First-principles data

With r2SCAN, harmonic, we obtain for B3 BeSe a minimum optical phonon frequency at q = 0 (r2SCAN, imaginary given as negative) of 496 1/cm, a max. phonon frequency at q = 0 (r2SCAN, without NAC) of 496 1/cm, a softest cell-doubling zone-boundary phonon in r2SCAN (imaginary frequencies given as negative) of 104 1/cm, a r2SCAN imaginary soft-mode frequency (most negative value, 0 if none) of 0 1/cm, a highest lattice vibrational frequency from the r2SCAN meta-GGA of 611 1/cm and a phonon DOS centroid (r2SCAN) of 326 1/cm. In the lab, BeSe (F-43m) shows a highest zone-centre phonon of 501 cm⁻¹ (film, Raman scattering). With r2SCAN, harmonic, we obtain for Ta₃Ru₂ (Cmmm, no. 65) a minimum optical phonon frequency at q = 0 (r2SCAN, imaginary given as negative) of 71 1/cm, a max. phonon frequency at q = 0 (r2SCAN, without NAC) of 219 1/cm, a softest cell-doubling zone-boundary phonon in r2SCAN (imaginary frequencies given as negative) of -46 1/cm, a r2SCAN imaginary soft-mode frequency (most negative value, 0 if none) of -62 1/cm and a highest lattice vibrational frequency from the r2SCAN meta-GGA of 225 1/cm. With r2SCAN, harmonic, we obtain for cotunnite HfO₂ a minimum optical phonon frequency at q = 0 (r2SCAN, imaginary given as negative) of 83 1/cm, a max. phonon frequency at q = 0 (r2SCAN, without NAC) of 706 1/cm, a softest cell-doubling zone-boundary phonon in r2SCAN (imaginary frequencies given as negative) of 55 1/cm, a r2SCAN imaginary soft-mode frequency (most negative value, 0 if none) of 0 1/cm, a highest lattice vibrational frequency from the r2SCAN meta-GGA of 708 1/cm and a phonon DOS centroid (r2SCAN) of 376 1/cm. When HfO2 (P21/c) is measured, the highest zone-centre phonon is 773 cm⁻¹ (Raman scattering). Calculations on La₃RhO₇ (Cmcm, no. 63) with r2SCAN, harmonic yield a minimum optical phonon frequency at q = 0 (r2SCAN, imaginary given as negative) of -16 1/cm, a max. phonon frequency at q = 0 (r2SCAN, without NAC) of 605 1/cm, a softest cell-doubling zone-boundary phonon in r2SCAN (imaginary frequencies given as negative) of -116 1/cm, a r2SCAN imaginary soft-mode frequency (most negative value, 0 if none) of -116 1/cm and a highest lattice vibrational frequency from the r2SCAN meta-GGA of 617 1/cm. With r2SCAN, harmonic, we obtain for Cs₂Te₃ (Cmc2₁, no. 36) a minimum optical phonon frequency at q = 0 (r2SCAN, imaginary given as negative) of 29 1/cm, a max. phonon frequency at q = 0 (r2SCAN, without NAC) of 167 1/cm, a softest cell-doubling zone-boundary phonon in r2SCAN (imaginary frequencies given as negative) of 18 1/cm, a r2SCAN imaginary soft-mode frequency (most negative value, 0 if none) of 0 1/cm, a highest lattice vibrational frequency from the r2SCAN meta-GGA of 168 1/cm and a phonon DOS centroid (r2SCAN) of 67 1/cm. With r2SCAN, harmonic, we obtain for PtZrO₄ (Cmmm, no. 65) a minimum optical phonon frequency at q = 0 (r2SCAN, imaginary given as negative) of 117 1/cm, a max. phonon frequency at q = 0 (r2SCAN, without NAC) of 783 1/cm, a softest cell-doubling zone-boundary phonon in r2SCAN (imaginary frequencies given as negative) of -91 1/cm, a r2SCAN imaginary soft-mode frequency (most negative value, 0 if none) of -91 1/cm and a highest lattice vibrational frequency from the r2SCAN meta-GGA of 799 1/cm. With r2SCAN, harmonic, we obtain for Zr4Mo3Re3Tc2 (P-6m2) a minimum optical phonon frequency at q = 0 (r2SCAN, imaginary given as negative) of 85 1/cm, a max. phonon frequency at q = 0 (r2SCAN, without NAC) of 305 1/cm, a softest cell-doubling zone-boundary phonon in r2SCAN (imaginary frequencies given as negative) of 37 1/cm, a r2SCAN imaginary soft-mode frequency (most negative value, 0 if none) of 0 1/cm, a highest lattice vibrational frequency from the r2SCAN meta-GGA of 305 1/cm and a phonon DOS centroid (r2SCAN) of 154 1/cm. Calculations on Ca₃Fe₂O₇ (Cmc2₁, no. 36) with r2SCAN, harmonic yield a minimum optical phonon frequency at q = 0 (r2SCAN, imaginary given as negative) of -250 1/cm, a max. phonon frequency at q = 0 (r2SCAN, without NAC) of 606 1/cm, a softest cell-doubling zone-boundary phonon in r2SCAN (imaginary frequencies given as negative) of -242 1/cm, a r2SCAN imaginary soft-mode frequency (most negative value, 0 if none) of -250 1/cm and a highest lattice vibrational frequency from the r2SCAN meta-GGA of 612 1/cm. With harmonic phonons (r2SCAN, with PBEsol's Born charges), we obtain for Ba₆Gd₂Te₃O₁₈ (Immm, no. 71) a minimum optical phonon frequency at q = 0 (r2SCAN, imaginary given as negative) of 26 1/cm, a max. phonon frequency at q = 0 (r2SCAN, without NAC) of 763 1/cm, a softest cell-doubling zone-boundary phonon in r2SCAN (imaginary frequencies given as negative) of 43 1/cm, a r2SCAN imaginary soft-mode frequency (most negative value, 0 if none) of 0 1/cm, a highest lattice vibrational frequency from the r2SCAN meta-GGA of 766 1/cm and a phonon DOS centroid (r2SCAN) of 302 1/cm. With r2SCAN, harmonic, we obtain for monazite-type CaSO₄ (P2₁/c, no. 14) a minimum optical phonon frequency at q = 0 (r2SCAN, imaginary given as negative) of 56 1/cm, a max. phonon frequency at q = 0 (r2SCAN, without NAC) of 1190 1/cm, a softest cell-doubling zone-boundary phonon in r2SCAN (imaginary frequencies given as negative) of 27 1/cm, a r2SCAN imaginary soft-mode frequency (most negative value, 0 if none) of 0 1/cm, a highest lattice vibrational frequency from the r2SCAN meta-GGA of 1236 1/cm and a phonon DOS centroid (r2SCAN) of 482 1/cm. When CaSO4 (Cmcm) is measured, the highest zone-centre phonon is 1160 cm⁻¹ (Raman). Calculations on Sc₅Ta₂B₁₂ (Immm, no. 71) with r2SCAN, harmonic yield a minimum optical phonon frequency at q = 0 (r2SCAN, imaginary given as negative) of 104 1/cm, a max. phonon frequency at q = 0 (r2SCAN, without NAC) of 815 1/cm, a softest cell-doubling zone-boundary phonon in r2SCAN (imaginary frequencies given as negative) of 46 1/cm, a r2SCAN imaginary soft-mode frequency (most negative value, 0 if none) of 0 1/cm, a highest lattice vibrational frequency from the r2SCAN meta-GGA of 815 1/cm and a phonon DOS centroid (r2SCAN) of 470 1/cm. With r2SCAN, harmonic, we obtain for LiCuAl₇O₁₄H₅ (R3m, no. 160) a minimum optical phonon frequency at q = 0 (r2SCAN, imaginary given as negative) of 29 1/cm, a max. phonon frequency at q = 0 (r2SCAN, without NAC) of 2042 1/cm and a highest lattice vibrational frequency from the r2SCAN meta-GGA of 2043 1/cm. Calculations on ZnCo₃S₄ (I4̄2m, no. 121) with harmonic phonons (r2SCAN, with PBEsol+U's Born charges) yield a minimum optical phonon frequency at q = 0 (r2SCAN, imaginary given as negative) of 106 1/cm, a max. phonon frequency at q = 0 (r2SCAN, without NAC) of 360 1/cm, a softest cell-doubling zone-boundary phonon in r2SCAN (imaginary frequencies given as negative) of 74 1/cm, a highest lattice vibrational frequency from the r2SCAN meta-GGA of 373 1/cm, a phonon DOS centroid (r2SCAN) of 229 1/cm and a band-edge frequency ratio f_upper/f_lower of the first phononic bandgap calculated with r2SCAN (1 if no gap exists) of 1.32. Calculations on K₂ZrO₃ (Cmc2₁, no. 36) with r2SCAN+rVV10, harmonic yield a minimum optical phonon frequency at q = 0 (r2SCAN, imaginary given as negative) of 88 1/cm, a max. phonon frequency at q = 0 (r2SCAN, without NAC) of 734 1/cm, a softest cell-doubling zone-boundary phonon in r2SCAN (imaginary frequencies given as negative) of 55 1/cm, a r2SCAN imaginary soft-mode frequency (most negative value, 0 if none) of 0 1/cm, a highest lattice vibrational frequency from the r2SCAN meta-GGA of 765 1/cm and a phonon DOS centroid (r2SCAN) of 275 1/cm. Calculations on TaOsP (Pnma, no. 62) with r2SCAN, harmonic yield a minimum optical phonon frequency at q = 0 (r2SCAN, imaginary given as negative) of 59 1/cm, a max. phonon frequency at q = 0 (r2SCAN, without NAC) of 447 1/cm, a softest cell-doubling zone-boundary phonon in r2SCAN (imaginary frequencies given as negative) of 32 1/cm, a r2SCAN imaginary soft-mode frequency (most negative value, 0 if none) of 0 1/cm, a highest lattice vibrational frequency from the r2SCAN meta-GGA of 447 1/cm and a phonon DOS centroid (r2SCAN) of 209 1/cm. Calculations on NaAgI₂ (P4/mmm, no. 123) (element: Ag) with r2SCAN+rVV10, harmonic yield a minimum optical phonon frequency at q = 0 (r2SCAN, imaginary given as negative) of 27 1/cm, a max. phonon frequency at q = 0 (r2SCAN, without NAC) of 164 1/cm, a softest cell-doubling zone-boundary phonon in r2SCAN (imaginary frequencies given as negative) of -22 1/cm, a r2SCAN imaginary soft-mode frequency (most negative value, 0 if none) of -22 1/cm and a highest lattice vibrational frequency from the r2SCAN meta-GGA of 181 1/cm. With r2SCAN+rVV10, harmonic, we obtain for AlSi₈S (P3̄m1, no. 164) a minimum optical phonon frequency at q = 0 (r2SCAN, imaginary given as negative) of 34 1/cm, a max. phonon frequency at q = 0 (r2SCAN, without NAC) of 527 1/cm, a softest cell-doubling zone-boundary phonon in r2SCAN (imaginary frequencies given as negative) of 14 1/cm, a r2SCAN imaginary soft-mode frequency (most negative value, 0 if none) of 0 1/cm, a highest lattice vibrational frequency from the r2SCAN meta-GGA of 527 1/cm and a phonon DOS centroid (r2SCAN) of 324 1/cm. With r2SCAN, harmonic, we obtain for MoBe₄C₃ (P6₃/mmc, no. 194) (element: Mo) a minimum optical phonon frequency at q = 0 (r2SCAN, imaginary given as negative) of 127 1/cm, a max. phonon frequency at q = 0 (r2SCAN, without NAC) of 871 1/cm, a softest cell-doubling zone-boundary phonon in r2SCAN (imaginary frequencies given as negative) of 81 1/cm, a r2SCAN imaginary soft-mode frequency (most negative value, 0 if none) of 0 1/cm, a highest lattice vibrational frequency from the r2SCAN meta-GGA of 939 1/cm and a phonon DOS centroid (r2SCAN) of 585 1/cm. With r2SCAN+rVV10, harmonic, we obtain for Cu₂Be₁₃Te₁₄ (P3m1, no. 156) a minimum optical phonon frequency at q = 0 (r2SCAN, imaginary given as negative) of 17 1/cm, a max. phonon frequency at q = 0 (r2SCAN, without NAC) of 501 1/cm, a softest cell-doubling zone-boundary phonon in r2SCAN (imaginary frequencies given as negative) of 9 1/cm, a r2SCAN imaginary soft-mode frequency (most negative value, 0 if none) of 0 1/cm, a highest lattice vibrational frequency from the r2SCAN meta-GGA of 533 1/cm and a phonon DOS centroid (r2SCAN) of 265 1/cm. With r2SCAN, harmonic, we obtain for LiVO3 (R3c) a minimum optical phonon frequency at q = 0 (r2SCAN, imaginary given as negative) of 184 1/cm, a max. phonon frequency at q = 0 (r2SCAN, without NAC) of 917 1/cm, a softest cell-doubling zone-boundary phonon in r2SCAN (imaginary frequencies given as negative) of 124 1/cm, a r2SCAN imaginary soft-mode frequency (most negative value, 0 if none) of 0 1/cm, a highest lattice vibrational frequency from the r2SCAN meta-GGA of 930 1/cm and a phonon DOS centroid (r2SCAN) of 412 1/cm. Calculations on Na2Si2O5 (P21) with r2SCAN, harmonic yield a minimum optical phonon frequency at q = 0 (r2SCAN, imaginary given as negative) of 102 1/cm, a max. phonon frequency at q = 0 (r2SCAN, without NAC) of 1096 1/cm, a softest cell-doubling zone-boundary phonon in r2SCAN (imaginary frequencies given as negative) of 55 1/cm, a r2SCAN imaginary soft-mode frequency (most negative value, 0 if none) of 0 1/cm, a highest lattice vibrational frequency from the r2SCAN meta-GGA of 1174 1/cm and a phonon DOS centroid (r2SCAN) of 458 1/cm. Calculations on BaLaScZrO₆ (C2/m, no. 12) with r2SCAN, harmonic yield a minimum optical phonon frequency at q = 0 (r2SCAN, imaginary given as negative) of 47 1/cm, a max. phonon frequency at q = 0 (r2SCAN, without NAC) of 752 1/cm, a softest cell-doubling zone-boundary phonon in r2SCAN (imaginary frequencies given as negative) of 52 1/cm, a r2SCAN imaginary soft-mode frequency (most negative value, 0 if none) of 0 1/cm, a highest lattice vibrational frequency from the r2SCAN meta-GGA of 754 1/cm and a phonon DOS centroid (r2SCAN) of 297 1/cm. Calculations on Li₂Ge₂(AsO₆)(AsO₄) (R3, no. 146) with r2SCAN, harmonic yield a minimum optical phonon frequency at q = 0 (r2SCAN, imaginary given as negative) of 107 1/cm, a max. phonon frequency at q = 0 (r2SCAN, without NAC) of 1043 1/cm, a softest cell-doubling zone-boundary phonon in r2SCAN (imaginary frequencies given as negative) of 15 1/cm, a r2SCAN imaginary soft-mode frequency (most negative value, 0 if none) of 0 1/cm, a highest lattice vibrational frequency from the r2SCAN meta-GGA of 1070 1/cm and a phonon DOS centroid (r2SCAN) of 438 1/cm. With r2SCAN, harmonic, we obtain for Ni₂Be (I4/mmm, no. 139) a minimum optical phonon frequency at q = 0 (r2SCAN, imaginary given as negative) of 198 1/cm, a max. phonon frequency at q = 0 (r2SCAN, without NAC) of 524 1/cm, a softest cell-doubling zone-boundary phonon in r2SCAN (imaginary frequencies given as negative) of 137 1/cm, a r2SCAN imaginary soft-mode frequency (most negative value, 0 if none) of 0 1/cm, a highest lattice vibrational frequency from the r2SCAN meta-GGA of 527 1/cm and a phonon DOS centroid (r2SCAN) of 304 1/cm.